{"compound": "tetragonal Au1 Nb1", "space_group": "P4/mmm", "method": "DFT (r2SCAN)", "elastic-constant Debye temperature TD [K]": 288.2}
{"compound": "Mg4S2SeTe", "space_group": "P3m1", "system": "+2% biaxial strain in the (0001) plane", "method": "DFT (PBEsol)", "ΔE vs. the undeformed cell [meV/atom]": 4.183, "mean biaxial stress (tension positive) [GPa]": 1.255}
{"compound": "tetragonal Pb4 S3 Se2 Sn1", "space_group": "I4/mmm", "method": "PET-MAD-S 1.6 (machine-learned potential)", "lowest optical phonon frequency at Γ (imaginary shown as negative) [1/cm]": -120.0}
{"compound": "tetragonal ordered ScCuGe₀.₅Si₀.₅Sb", "space_group": "P-4m2", "method": "r2SCAN+SOC", "formation energy from the elements [eV per atom]": -0.4}
{"compound": "orthorhombic F6 N1 O2 Sb1", "space_group": "Cmmm", "system": "under 2 GPa pressure", "method": "DD-r2SCANH", "calculated band gap Eg [eV]": 9.8}
{"compound": "trigonal Nb1 Se1 Te1", "space_group": "P-3m1", "method": "rVV10", "average volume per atom [A^3/atom]": 25}
{"compound": "hexagonal Mn5 Pt1", "space_group": "P-62m", "system": "in the unit cell of Mn₅Ni", "method": "DFT (PBEsol)", "bulk modulus K [GPa]": 436}
{"compound": "Mo2Si", "space_group": "P-62m", "system": "on the lattice of Fe2Si", "method": "DFT (LDA)", "density of electronic states g(E) within roughly 0.2 eV on either side of the Fermi level [states/eV per atom]": 0.507}
{"compound": "Mn4Fe5Si3", "space_group": "Imm2", "method": "hybrid DFT (HSE06)", "net magnetization [μ_B/atom]": 2.3}
{"compound": "orthorhombic Hf1 Pd1", "space_group": "Pmma", "system": "in the unit cell of TiPd", "method": "HSE12s", "calculated band gap Eg [eV]": 0.0}
{"compound": "cubic Ag7 In1", "space_group": "Fm-3m", "method": "optB88-vdW", "density of electronic states g(E) within roughly 0.2 eV on either side of the Fermi level [states/eV per atom]": 0.200}
{"compound": "orthorhombic N10 Ta3 V3", "space_group": "Amm2", "system": "+0.5% biaxial strain parallel to (001)", "method": "PET-OMAD-S (machine-learned potential)", "average volume per atom [A^3/atom]": 12}
{"compound": "orthorhombic O2 Si1", "space_group": "Imma", "experiment": "O2 Si1 (P3221): volume 13.03 Å³/atom (diffraction)", "method": "DFT (r2SCAN)", "average volume per atom [A^3/atom]": 11}
{"compound": "trigonal Co1 Ir1 Ru1", "space_group": "P3m1", "method": "PBEsol+DMFT", "largest screened d-shell local moment in the paramagnetic phase [μB]": 0.649, "largest instantaneous d-electron local moment [μB]": 1.603, "effective mass enhancement": 1.714}
{"compound": "rhombohedral C1 Cd1 N2", "space_group": "R-3m", "method": "hybrid DFT (HSE06)", "calculated minimum vertical band gap [eV]": 3.674}
{"compound": "trigonal Li2 Lu1 Na1 P2", "space_group": "P-3m1", "method": "TASK", "direction-averaged hole mass mh (harmonic mean) [m_0]": 0.366}